Computed values

Experiment gives unstrained ZrC (cubic, Fm-3m) a bulk modulus of 223 GPa (293 K, polycrystal average from single-crystal data).
Task: estimate the DFT-PBE result for ZrC (Fm-3m) (on the lattice of ZrN).
Answer: bulk modulus 291 GPa

Experimentally, Co (Fm-3m) has a saturation moment per atom of 1.7 μB (fcc, approximate value).
Task: estimate the DFT-PBEsol result for fcc Co (initial structure: Fmmm).
Answer: net moment 1.64 μB per atom

Q: What does SCAN give for HfZrSi2O8 (I-4m2)?
A: The calculated band gap is 5.45 eV.

Experiment gives In3AlP4 (alloy, P63mc) a band gap of 2.05 eV (nanostructure, 300 K, cathodoluminescence).
Q: What does HSE06@PBE give for monoclinic In3AlP4 (Pm) (with the lattice vectors of In3AlAs4)?
A: The calculated smallest direct gap is 1.204 eV.

Q: What does SevenNet-l3i5 (machine-learned potential) give for tetragonal Cu2YGaS4 (I-4)?
A: The bulk modulus is 63 GPa.

Task: estimate the PBE+D3 result for trigonal MgSnP2 (P3m1) (remark: doubtful: it includes the strain energy of another functional's geometry).
Answer: energy of formation -0.57 eV per atom

Q: What does PBEsol+SOC give for a two-dimensional crystal of AlBSb2?
A: The ionization potential is 4.87 eV.

Task: estimate the DFT-HSE06 result for tetragonal Pb4Se3Te (P4mm).
Answer: calculated smallest direct gap 0.678 eV

Q: What does DFT-PBE give for monoclinic W5Mo2C7 (Cm) (+1.2% axial strain in the [001] direction)?
A: The volume is 10.6 Å³ per atom.

Task: estimate the DFT-PBEsol result for monoclinic ZrPt3Si4 (Pm) (-1.5% biaxial strain parallel to (001)).
Answer: density of states within about 0.2 eV of the Fermi level 0.516 states/eV per atom, energy relative to the unstrained cell 3.830 meV/atom and mean in-plane stress, positive in tension -2.611 GPa

When LaNiSi (I41md) is measured, the band gap is 0 eV (a metal, no gap).
Q: What does r2SCAN+rVV10 give for tetragonal LaNiSi (I41md)?
A: The calculated band gap is 0.00 eV.

Experiment gives TiZn2 (P63/mmc) a = 5.074, c = 8.227 Å (hexagonal).
Q: What does DFT-PBE give for hexagonal TiZn2 (P63/mmc)?
A: The lattice constant a is 5.076 Å, the lattice constant c is 8.165 Å, the density is 6.513 g/cm³, the mean distance to the nearest neighbour is 2.634 Å, the shortest distance from Zn to its first shell of neighbours is 2.458 Å and the longest distance from Zn to its first shell of neighbours is 2.951 Å.

Q: What does DFT-PBE give for rhombohedral BaTiO3 (R3m) (-1.2% biaxial strain parallel to (0001)) (remark: doubtful)?
A: The hole mass (harmonic mean over directions) is 1.276 m_e.

Q: What does DFT-PBE give for PbGeSi14 (P-42m) (+0.8% uniaxial strain along [001])?
A: The lattice constant a is 5.566 Å, the lattice constant c is 11.24 Å, the density is 3.208 g/cm³, the mean distance to the nearest neighbour is 2.403 Å, the shortest distance from Si to its first shell of neighbours is 2.380 Å and the longest distance from Si to its first shell of neighbours is 2.600 Å.

Task: estimate the DFT-PBE result for HgZnGa4S8 (C2) (at 1.5 GPa).
Answer: lattice constant a 12.24 Å, lattice constant b 5.220 Å, lattice constant c 10.43 Å, density 4.409 g/cm³, mean distance to the nearest neighbour 2.328 Å and shortest distance from S to its first shell of neighbours 2.303 Å

Task: estimate the DFT-PBEsol result for rhombohedral Cd2SeTe (R-3m) (+1.2% axial strain in the [0001] direction).
Answer: density of states within about 0.2 eV of the Fermi level 0.318 states/eV per atom, mean Fermi velocity 4.962 10⁵ m/s, energy relative to the unstrained cell 0.595 meV/atom and uniaxial stress, positive in tension 0.692 GPa

Task: estimate the DFT-PBE result for FePtPdNi (Pmmm).
Answer: net moment 1.16 μB per atom

Q: What does DFT-PBEsol give for orthorhombic perovskite KNbO3 (+1% biaxial strain parallel to (100))?
A: The energy relative to the unstrained cell is 1.429 meV/atom and the mean in-plane stress, positive in tension is 1.970 GPa.

Task: estimate the PBE+D3(BJ) result for trigonal Au2Ga2S3Se (P3m1).
Answer: energy of formation -0.18 eV per atom

Task: estimate the DFT-r2SCAN result for tetragonal RbCuO (I4/mmm) (initial symmetry I-4m2).
Answer: energy relative to the I4/mmm structure 0.00 meV/atom

Task: estimate the PET-OMat-S (machine-learned potential) result for trigonal AgCuCl2 (P3m1).
Answer: lowest optical phonon at the zone centre (negative if imaginary) 21.82 cm⁻¹

Task: estimate the DFT-PBE result for hexagonal SrSnS3 (P63mc) (remark: without LO-TO splitting).
Answer: top optical phonon 341 cm⁻¹

Q: What does PET-OMat-S (machine-learned potential) give for rhombohedral Fe4GeSi3 (R3)?
A: The volume is 11.4 Å³ per atom.

Q: What does DFT-r2SCAN give for gamma-ZrH (pressure: 3 GPa)?
A: The density of states within about 0.2 eV of the Fermi level is 0.462 states/eV per atom and the mean Fermi velocity is 4.013 10⁵ m/s.

Task: estimate the PBE+D4 result for Si2N2O (Cmc21) (-4.5% biaxial strain in the (001) plane, other dimensions held).
Answer: calculated smallest direct gap 5.816 eV

Q: What does DFT-PBEsol give for rhombohedral CdZnSi2O6 (R3) (remark: doubtful)?
A: The hole mass (harmonic mean over directions) is 2.190 m_e.

Task: estimate the SCAN result for trigonal KAgI2 (P-3m1).
Answer: energy of formation -1.03 eV per atom

Task: estimate the DFT-PBE result for rhombohedral Sr2BN2Cl (R-3m) (with the lattice vectors of Sr2BN2Br).
Answer: calculated smallest direct gap 2.844 eV

Task: estimate the r2SCAN+rVV10 result for tetragonal Sr2ZrNbO6 (P4/mmm).
Answer: volume 13.6 Å³ per atom

Q: What does DFT-r2SCAN give for TaNbMo2Al12 (Pmmm) (+3% biaxial strain in the (001) plane)?
A: The longest distance from Mo to its first shell of neighbours is 2.893 Å and the strain normal to the (001) plane is -1.494 %.

In experiments on BiPO4 (monoclinic, P21/c), the formation enthalpy is -1173 kJ/mol.
Task: estimate the SevenNet-0 (machine-learned potential) result for orthorhombic BiPO4 (Cmcm).
Answer: energy of formation -2.00 eV per atom

As measured, unstrained Ti5Ge3 (P63/mcm) has a volume of 16.06 Å³/atom (diffraction).
Q: What does DFT-PBEsol give for hexagonal Ti5Ge3 (P63/mcm) (-2% axial strain in the [1-100] direction)?
A: The volume is 15.5 Å³ per atom.